Calculated properties

Q: What does DFT-r2SCAN give for Nb2Te2Se (No. 11)?
A: The resistivity at 300 K of a square wire 8 nm wide in r2SCAN is 220.5 μΩ cm.

Q: What does r2SCAN, at 300 K with vibrations give for Zn2SeS (No. 115)?
A: The volume at 300 K with vibrations by r2SCAN is 21.29 Å³ per atom.

Q: What does derived from AMSET without the carriers' screening of phonons (r2SCAN's bands fitted to HSE06's, with spin-orbit coupling), and from the phonons' Boltzmann equation (r2SCAN) give for Ba4In2Te2Se5 (No. 127)?
A: The peak figure of merit with electrons at 600 K for the lattice scaled from 300 K is 0.276.

Task: estimate the DFT-HSE06 result for SrCaGe (No. 62).
Answer: calculated least direct gap 0.87 eV, density 3.59 g/cm³ and energy above competing phases -31 meV/atom

Task: estimate the Boltzmann equation in r2SCAN+rVV10, with Cd's mass set to 24.3 result for MgCdZn2Te4 (No. 82) (temperature: 300, mass of: Cd, mass: 24.3).
Answer: share of the lattice thermal conductivity that is tunnelling between modes at 300 K by the Boltzmann equation in r2SCAN, with one element's mass changed 0.82 %, share of the heat-carrying phonons' scattering that is by four-phonon collisions at 300 K by the Boltzmann equation in r2SCAN, with one element's mass changed 22.1 %, free path beyond which half of the heat is carried at 300 K by the Boltzmann equation in r2SCAN, with one element's mass changed 317.5 nm, lattice thermal conductivity along a at 300 K by the Boltzmann equation in r2SCAN, with one element's mass changed 10.61 W/(m K), lattice thermal conductivity along b at 300 K by the Boltzmann equation in r2SCAN, with one element's mass changed 10.61 W/(m K) and lattice thermal conductivity along c at 300 K by the Boltzmann equation in r2SCAN, with one element's mass changed 10.70 W/(m K)

Q: What does DFT-r2SCAN give for MnNi2In4 (No. 123)?
A: The shear modulus is 44 GPa and the Young's modulus is 114 GPa.

Task: estimate the r2SCAN+rVV10 result for Ti2VTe4 (C2/m).
Answer: volume 24.5 Å³ per atom

Q: What does r2SCAN+rVV10 give for BaAu2GeSe4 (No. 20)?
A: The magnetic moment is 0.00 μB per atom.

Q: What does evGW0 from r2SCAN give for MgHfN2 (No. 141)?
A: The least direct gap by evGW0 is 2.01 eV.

Task: estimate the DFT-r2SCAN result for MnFe5Al6(111) surface (No. 123).
Answer: surface energy 1.91 J/m²

Task: estimate the DFT-r2SCAN result for YTa7O19(10-12) surface (No. 188).
Answer: surface energy 1.28 J/m²

Task: estimate the DFT-r2SCAN result for FeCo4Ga (C2/m).
Answer: calculated band gap 0.00 eV

Task: estimate the rev-vdW-DF2 result for Ho2CCl2 (No. 164).
Answer: formation energy -1.71 eV per atom

Task: estimate the DFT-HSE06 result for LiSrBi (No. 62) (carriers: holes).
Answer: hole mass in HSE06 without spin-orbit coupling, in the lightest direction 0.13 mₑ, hole mass in HSE06 without spin-orbit coupling, in the heaviest direction 0.80 mₑ, assured density-of-states mass of the holes in HSE06 without spin-orbit coupling 0.36 mₑ, complexity factor of the holes in HSE06 without spin-orbit coupling 1.6, assured complexity factor of the holes in HSE06 without spin-orbit coupling 1.6 and least vertical distance from the holes' band to the next, near its edge, in HSE06 without spin-orbit coupling 0.11 eV

Q: What does DFT-r2SCAN give for Ca3YPt4 (No. 6)?
A: The formation energy is -1.07 eV per atom.

Task: estimate the DFT-r2SCAN result for Hf(SO4)2 (No. 62).
Answer: bulk modulus 88 GPa

Task: estimate the DFT-r2SCAN result for PtSnTe(201) surface (No. 198).
Answer: surface energy 0.82 J/m²

Q: What does perturbation theory (r2SCAN) give for Ba3Ir(CN)3 (No. 176)?
A: The electronic permittivity, as AMSET was given it is 5.6.

Q: What does DFT-r2SCAN give for the (210) surface of ScCuSi (Pnma)?
A: The surface energy is 1.50 J/m².

Q: What does DFT-r2SCAN give for SrCu9Ge4 (I4/mcm)?
A: The bulk modulus is 119 GPa.

Task: estimate the DFT-PBEsol result for CaAg10Al2 (No. 69).
Answer: resistivity at 300 K of a square wire 8 nm wide 23.6 μΩ cm

Task: estimate the r2SCAN with independent particles and HSE06's gap, at long wavelengths result for P2O5 (Fdd2).
Answer: long-wave birefringence by independent particles 0.046 and long-wave refractive index by independent particles 1.57
Measurements on it find a size of the birefringence of 0.044 (orthorhombic (metastable)) and a refractive index of 1.545 (orthorhombic, at 589 nm, least principal value, metastable phase).

Task: estimate the DFT-r2SCAN result for LaThN2 (No. 166).
Answer: phonon-limited resistivity at 300 K 23.7 μΩ cm

Q: What does DFT-HSE06 give for K2TiF6 (P-3m1)?
A: The volume is 15.1 Å³ per atom.
When it is measured, the volume is 14.63 Å³/atom (diffraction).

Q: What does r2SCAN+rVV10 give for MgCd2ZnSe4 (No. 121)?
A: The bulk modulus is 56 GPa.

Q: What does Meep, on r2SCAN+U with the gap of HSE06 give for SrV4O10 (No. 2)?
A: The wire-grid extinction ratio at 248 nm is 14.5 dB and the wire-grid transmittance at 248 nm is 59 %.

Task: estimate the DFT-r2SCAN result for WCo3(10-11) surface (No. 187).
Answer: surface energy 2.24 J/m²

Q: What does r2SCAN+rVV10 give for BaIn2I6 (No. 146)?
A: The volume is 46.3 Å³ per atom.

Q: What does DFT-HSE06 give for ZnBeSi2N4 (No. 82)?
A: The magnetic moment is 0.00 μB per atom.

Q: What does strained cells' levels (r2SCAN, without spin-orbit coupling) give for Cu2MgGeSe4 (I-42m)?
A: The electrons' deformation potential is 5.2 eV.

Task: estimate the r2SCAN+rVV10 result for Ca3MgSe4(001) surface (No. 123).
Answer: surface energy 0.54 J/m²

Q: What does DFT-r2SCAN give for the (010) surface of MgCd2Te3 (Imm2)?
A: The surface energy is 0.27 J/m².